According to PBEsol, IrCo2Al [Immm] has a unit cell dimension a of 2.832 Å, a unit-cell edge length b of 4.106 Å, a c-axis lattice parameter of 8.359 Å, a theoretical density of 11.52 g cm⁻³, an average nearest-neighbor distance ⟨dNN⟩ of 2.473 Å and a smallest interatomic separation of 2.466 Å.
According to PBE, the (11-20) surface of ZnAl [R-3m] (7.2 Å film) has a work function Φ of 3.91 eV.
At the LDA level, Ge₃N₄O₂Si [P1, #1] shows a calculated energy gap of 3.04 eV.
According to LDA, a (111) slab of nickel [Fm3̄m, #225] (slab thickness = 8.0 Å) has a magnetic moment of 0.66 Bohr magnetons per atom.
According to PBE, Br₂Cl₂LiNa₃ [Cmm2, #35] has a K0 of 17 GPa.
At the LDA level, a (110) slab of 3C-carborundum [F4̄3m, #216] (H-capped slab of thickness 6.2 Å) (remark: doubtful: it includes the strain energy of another functional's geometry) shows a γ (relative to bulk and molecular H₂) of -0.189 J m-2.
According to PBE, Cu₂Pt [C2/m, #12] has a mean density of states in a window of roughly ±0.2 eV centred on EF of 0.472 states/eV per atom.
According to AM05, GeN₈Si₂Sn₂Zr [Pm, #6] (remark: doubtful: it includes the strain energy of another functional's geometry) has an enthalpy of formation of -0.43 eV per atom.
According to HSE06@PBE, a (101)-cut slab of platinous sulfide (roughly 9 Å in thickness, outermost S sites occupied by Se) has a CBM depth below vacuum of 4.85 eV.
At the PBE level, the (10-11) surface of rhombohedral Sb [R-3m] (14.4 Å film) shows a mean density of states in a window of roughly ±0.2 eV centred on EF of 0.173 states/eV per atom.
At the PBE level, Mg substituting for Cu in LaCuOS [Cmme] (under +0.5% of biaxial strain in the (110) plane, 12.5% Mg) shows a unit cell dimension a of 5.694 Å, a unit-cell edge length b of 5.678 Å, a c-axis lattice parameter of 8.598 Å, a mean distance between the dopant and its 4 nearest neighbours of 2.434 Å and a volume change per atom of 1.158 %.
At the MACE-MPA-0 (machine-learned potential) level, a neutral Hg vacancy (V_Hg) in Cs₂HgI₆Pd [I4/mmm, #139] (40-site supercell, all Δμ = 0 relative to the elemental phases) shows an E_f of 0.92 eV.
At the PBEsol level, BrCsGeI₂ [Pmm2, #25] shows a calculated largest eigenvalue gap in the neighborhood of the Fermi level of 0.524 eV and a calculated E_gap (HOMO-LUMO) of 0.524 eV.
According to HSE06+D3(BJ)-ATM, a (112̄0) slab of Mg₃O₄Zn [R3̄m, #166] (slab thickness = 4.5 Å) has a CBM depth below vacuum of 3.11 eV.
At the PBE level, the (110) surface of GaAlP2 [I-42d] (9.6 Å film) shows a valence band maximum below the vacuum level of 5.56 eV.
At the PBEsol level, yttrium orthotantalate [P2₁, #4] shows a theoretical density of 7.880 g cm⁻³, an average nearest-neighbor distance ⟨dNN⟩ of 2.036 Å, a unit cell dimension a of 5.134 Å, a unit-cell edge length b of 5.180 Å, a c-axis lattice parameter of 5.338 Å and an angle between the a and c axes of the conventional cell of 97.61 deg. Experimentally, YTaO4 (phase not stated) has a density of 7.5 g/cm³ (Nb-activated phosphor).
According to PBEsol, a (001)-cut slab of titanium monosilicide (roughly 10 Å in thickness, outermost Si sites occupied by Al) has an average nearest-neighbor distance ⟨dNN⟩ of 2.483 Å, an out-of-plane distance between the outermost atoms of 9.610 Å and a first-neighbor distance from a substitutional site to the film's host atoms of 2.500 Å.
At the vdW-DF2 level, a 2D form of tantalum disulphide [R3̄m, #166] (1L nanosheet) shows a work function Φ of 5.47 eV. Experimentally, TaS2 (P63/mmc) has a work function of 5.6 eV.
According to MACE-MPA-0 (machine-learned potential), a neutral Hf vacancy (V_Hf) in zinc-blende hafnium(IV) carbide (in the hafnium-rich limit, using a cell of 32 atoms) has an E_f of 6.58 eV.
At the PBEsol level, AlN₂W [P3m1, #156] (remark: without LO-TO splitting) shows a maximum zone-center phonon frequency (no LO-TO splitting) of 774 1/cm.
At the optB88-vdW level, a neutral Se vacancy (V_Se) (site 4 of 7) in SSe₇W₄ [P3m1, #156] (36-site supercell, all Δμ = 0 relative to the elemental phases) (remark: doubtful: it includes the strain energy of another functional's geometry) shows an E_f of 2.63 eV.
At the PBEsol level, the (010) surface of Nb2AsP [Imm2] (5.1 Å film) shows a mean density of states in a window of roughly ±0.2 eV centred on EF of 0.915 states/eV per atom.
At the PBE level, a (001) slab of delta′-dititanium nitride (slab thickness = 4.4 Å) shows a calculated energy gap of 0.00 eV.
According to PBEsol, a (001) slab of Al₁₂W [Im3̄, #204] (slab thickness = 3.8 Å) has a surface energy γ of 1.40 J m-2.
At the HSE06@PBE level, a (112̄0) slab of AlAs₂Ga [P3m1, #156] (slab thickness = 4.0 Å) shows a calculated energy gap of 2.61 eV.
According to HSE06@PBE, the (001) surface of monoclinic ZrO2 [P21/c] (5.2 Å film) has a valence band maximum below the vacuum level of 8.32 eV.
At the PBEsol level, CdIn₄O₈Zn [F4̄3m, #216] shows a unit cell dimension a of 9.050 Å.
According to PBEsol, Ca₆GeN₂Si [Fm3̄m, #225] has a mean atomic volume of 21.4 Å^3/atom.
According to PBEsol, D03 Fe₃Ni (remark: doubtful: the cell and its end members may not have kept one structure) has a mixing enthalpy (reference states: Fe and Ni, both in space group Im3̄m) of 31.33 meV atom⁻¹.
According to LAK, GeHfN₈Si₄ [Pm, #6] has a calculated energy gap of 3.70 eV.
According to PBEsol, C₃GeSi₄ [P6₃mc, #186] has a unit cell dimension a of 6.561 Å and a c-axis lattice parameter of 5.390 Å.
At the HSE06 level, a (100) slab of KLaO₄Ti [P4/nmm, #129] (slab thickness = 9.5 Å) shows a calculated minimum vertical band gap of 4.138 eV. When bulk KLaO4Ti (P4/nmm) is measured, the band gap is 4.09 eV (powder).